Calculated properties

| Compound | Space group | Theory | Remark | Result | observed |
|---|---|---|---|---|---|
| P63/mmc Nb4AlC3(0001) on I4/mcm RbN3(100) | - | r2SCAN+rVV10 | - | minimum distance across the interface d_min 1.96 angstrom; interfacial dipole shift 2.53 eV | - |
| IrTl deposited on amorphous HfO2 | - | r2SCAN | a learned potential made the glass; this method failed a lab check: effective work function on HfO₂ | effective workfunction Φ_eff 4.05 eV | - |
| cubic Ge(110) covered by tetragonal MnF2(100) | - | r2SCAN+rVV10 | - | separation work 0.602 J/m2; minimum distance across the interface d_min 1.94 angstrom; interfacial dipole shift -0.205 eV | - |
| MoxW1−xS2 (x = 0.75)/WSe2 vdW heterojunction | - | r2SCAN+rVV10 | - | binding energy per unit area 17.7 meV/Å²; van der Waals gap 3.49 angstrom; dipole-induced potential step at the interface 0.0477 eV | - |
| PtS2/In2Se3-tet vdW heterojunction | - | r2SCAN+rVV10 with HSE06 band edges | this method failed a lab check: barrier for holes | hole barrier from In2Se3-tet into PtS2 1.37 eV | - |
| tetragonal ZrO2(100) covered by monoclinic Sr2B2O5(101) | - | r2SCAN+rVV10 | - | separation work 1.59 J/m2; minimum distance across the interface d_min 2.21 angstrom; interfacial dipole shift -3.64 eV | - |
| W(110) [Im-3m] covered by cubic Nb3Te(110) | - | r2SCAN+rVV10 | - | separation work 4.77 J/m2; minimum distance across the interface d_min 2.46 angstrom; contact potential difference Φ(Nb3Te) − Φ(W) -1.39 eV | - |
| film of tetragonal Gd2BiO2(101) on trigonal SrZn2P2(0001) | - | r2SCAN+rVV10 with HSE06 band edges | this method failed a lab check: a barrier's change between two metals on one substrate; 4f levels left out | electron barrier height 1.29 eV; hole barrier height 0.152 eV | - |
| orthorhombic Cu2HgSiS4(010) covered by rhombohedral As(0001) | - | r2SCAN+rVV10 | - | minimum distance across the interface d_min 2.44 angstrom; interfacial dipole shift -0.320 eV | - |
| Ta(110)–single-layer PdSe2 interface | - | r2SCAN+rVV10 with HSE06 band edges | the sheet didn't stay whole; this method failed a lab check: a barrier's change between two contacts, against spectra | electron barrier height 1.05 eV; hole barrier height 1.19 eV | - |
| cubic PbTe(100) covered by tetragonal InGaSb2(100) [zincblende (110)] | - | r2SCAN+rVV10 | - | separation work 0.372 J/m2; minimum distance across the interface d_min 2.85 angstrom; interfacial dipole shift 0.498 eV | - |
| cubic Au(111) covered by orthorhombic BaPd(010) | - | r2SCAN+rVV10 | - | separation work 1.61 J/m2; minimum distance across the interface d_min 2.78 angstrom; contact potential difference Φ(BaPd) − Φ(Au) -3.07 eV | - |
| trigonal PtSe2(0001) covered by cubic Sr3SnO(111) | - | r2SCAN+rVV10 | - | separation work 1.45 J/m2; minimum distance across the interface d_min 3.10 angstrom; contact potential difference Φ(Sr3SnO) − Φ(PtSe2) -2.03 eV | - |
| rock-salt ZrN | Fm-3m | r2SCAN | - | atomic volume 12.1 Å3/atom | volume = 11.99 Å³/atom (diffraction) |
| Ir(111) on LaInO3(001) (orthorhombic perovskite structure) | - | r2SCAN+rVV10 with HSE06 band edges | - | electron barrier height 1.98 eV | - |
| GaAs1−xPx (x = 0.75)/AlAs1−xPx (x = 0.3125) heterojunction grown on GaAs(110) | - | HSE06 with spin–orbit coupling | - | electron barrier from GaAs0.25P0.75 into AlAs0.6875P0.3125 -0.159 eV; hole barrier from GaAs0.25P0.75 into AlAs0.6875P0.3125 0.438 eV; calculated energy gap of GaAs0.25P0.75 1.70 eV; calculated energy gap of AlAs0.6875P0.3125 1.98 eV | - |